Simulation summary

Compound & Symmetry & System & measured & Method & Remark & Net magnetic moment [μB per atom] \\
\hline
C15 ZrFe$_{2}$ & Fd$\bar{3}$m & - & saturation moment per atom = 1.07 μB (C15, 4.2 K) & WC & - & 1.00 \\
NiAs-type CrTe & P63/mmc & spins ferromagnetic & CrTe (NiAs type, P63/mmc): saturation moment per atom = 1.23 μB & GGA-PBE & - & 1.94 \\
VSiC$_{2}$ & P3m1 & on the lattice of NbSiC2 & - & r²SCAN & - & 0.25 \\
K$_{2}$Fe$_{4}$Zn$_{2}$O$_{7}$ & P4$_{2}$/mnm & - & - & r²SCAN & - & 0.00 \\
Fe$_{3}$Co$_{4}$Ni$_{5}$ & P2/m & +4.5% shear strain between [001] and [010] & - & GGA-PBEsol & - & 1.43 \\
Bi$_{2}$IrMnO$_{6}$ & P4mm & - & - & GGA-PBE & - & 0.43 \\
Co$_{2}$Pt$_{2}$PdNi & C2/m & +0.5% biaxial strain in the (001) plane & - & BLYP & - & 0.92 \\
Ca$_{2}$RuTaO$_{6}$ & P4/mmm & - & - & GGA-PBEsol & - & 0.10 \\
rutile vanadium dioxide & P4$_{2}$/mnm & -3.6% uniaxial strain along [001], other dimensions held & - & GGA-PBE & - & 0.32 \\
iron metagermanate clinopyroxene & - & - & - & r²SCAN & - & 0.00 \\
GeVCO5 & P31 & - & - & r²SCAN & - & 0.12 \\
KFe3F10 & Pma2 & - & - & PBE+U & - & 0.00 \\
MnCoPt & I4mm & - & - & r²SCAN & - & 0.00 \\
Na$_{4}$FeO$_{3}$ & Cc & spins alternating (001) planes & - & WC & - & 0.00 \\
Fe$_{7}$Ge$_{4}$ & P$\bar{6}$m2 & +1% biaxial strain in the (11-20) plane & - & r²SCAN & - & 1.49 \\
manganese metagermanate ilmenite & - & -1.2% uniaxial strain along [0001] & - & HSE & - & 0.00 \\
EuCo$_{9}$P$_{4}$ & I4/mcm & - & - & PBE+U & - & 0.02 \\
manganese phosphorus trisulfide (MnPS$_{3}$) & C2/m & +3% biaxial strain in the (001) plane, other dimensions held & - & DFT-LDA & - & 0.00 \\
AlVTe4 & - & sheet, -1.6% biaxial strain in its plane & - & GGA-PBEsol & - & 0.17 \\
TlFeSe$_{2}$O$_{8}$ & P321 & - & - & r²SCAN & - & 0.42 \\
CoAuCu & P3m1 & at 2.5 GPa & - & GGA-PBE & - & 0.00 \\
FeCoPt$_{2}$ & I$\bar{4}$m2 & on the lattice of FeCoNi2 & - & GGA-PBE & - & 1.07 \\
KAuMnS$_{2}$ & I$\bar{4}$m2 & - & - & GGA-PBEsol & not the ground state & 1.00 \\
chromium antimony trisulfide (CrSbS$_{3}$) & - & freestanding sheet & - & WC & - & 0.60 \\
HfTi$_{2}$VS$_{8}$ & P2 & - & - & AM05 & - & 0.08 \\
LiFeC2O6 & R32 & +0.75% uniaxial strain along [0001] & - & PBE+U & - & 0.50 \\
CoSi & Pnma & - & - & r2SCAN+rVV10 & - & 0.22 \\
ZrCr$_{3}$N$_{4}$ & Cmmm & - & - & GGA-PBEsol & - & 0.99 \\
cubic perovskite strontium ferrate(IV) & Pm$\bar{3}$m & - & saturation moment per atom = 0.7 μB (in a saturating field, 4 K, pulsed-field magnetization along [111]) & PBE+U & - & 0.85 \\
Na$_{2}$Mn$_{3}$AsO$_{8}$ & R$\bar{3}$m & - & - & r²SCAN & - & 0.00 \\
Hf6Co15Ni8 & Fm-3m & - & - & GGA-PBE & - & 0.64 \\
NbMn2 & P63/mmc & spins ferromagnetic & - & r²SCAN & - & 1.09 \\